rVV10 predicts that matlockite-type lead fluorobromide has a V/N of 22.9 Å³ per atom. As measured, PbBrF (P4/nmm) has a volume of 22.10 Å³/atom (diffraction).
GGA-PBE gives thallium(I) telluride in No. 15 a V/N of 36.2 Å³ per atom. When Tl2Te (C2/c) is measured, the volume is 32.68 Å³/atom (293 K, diffraction).
r²SCANh predicts that eta-TiNi3 in P63/mmc has a V/N of 11.3 Å³ per atom. Experimentally, it has a volume of 11.67 Å³/atom (diffraction).
r²SCANh predicts that half-Heusler HfNiSn in F-43m has a V/N of 18.6 Å³ per atom. When it is measured, the volume is 18.76 Å³/atom (diffraction).
MS2 gives 1T-VSe2 in P-3m1 a V/N of 21.8 Å³ per atom.
BLYP gives YAB (YAB) a V/N of 9.4 Å³ per atom. In experiments on it, the volume is 9.03 Å³/atom (diffraction).
r²SCAN+D3 gives Na3Sn2ClF6 in No. 167 a V/N of 16.4 Å³ per atom.
vdW-DF-cx gives cotunnite-type lead bromide a V/N of 29.8 Å³ per atom. Measurements on it find a volume of 30.32 Å³/atom (diffraction).
r²SCAN+D4 gives AlB2-type lutetium diboride a V/N of 11.0 Å³ per atom. In the lab, LuB2 (P6/mmm) shows a volume of 11.26 Å³/atom (diffraction).
SCAN gives lithium metasilicate in No. 36 a V/N of 9.7 Å³ per atom. As measured, it has a volume of 9.83 Å³/atom (298 K, diffraction).
revPBE+D3 gives NaYbS2 in No. 166 a V/N of 21.0 Å³ per atom. Experimentally, it has a volume of 22.07 Å³/atom (diffraction).
BEEF-vdW gives Pb3Bi2S6 in Cmcm a V/N of 27.4 Å³ per atom. In experiments on it, the volume is 25.89 Å³/atom (diffraction).
BEEF-vdW gives BaMnO3 in P63mc a V/N of 14.1 Å³ per atom. As measured, BaMnO3 (P63/mmc) has a volume of 13.54 Å³/atom (diffraction).
DFT-LDA predicts that perovskite potassium magnesium fluoride in No. 221 has a V/N of 11.9 Å³ per atom. In experiments on it, the volume is 12.70 Å³/atom (diffraction).
vdW-DF-cx predicts that cesium silver antimony chloride double perovskite in No. 225 has a V/N of 29.9 Å³ per atom. When it is measured, the volume is 30.32 Å³/atom (213 K, diffraction).
HSE06+D3 gives argyrodite (Ag8GeS6) a V/N of 19.1 Å³ per atom. In the lab, it shows a volume of 19.99 Å³/atom (diffraction).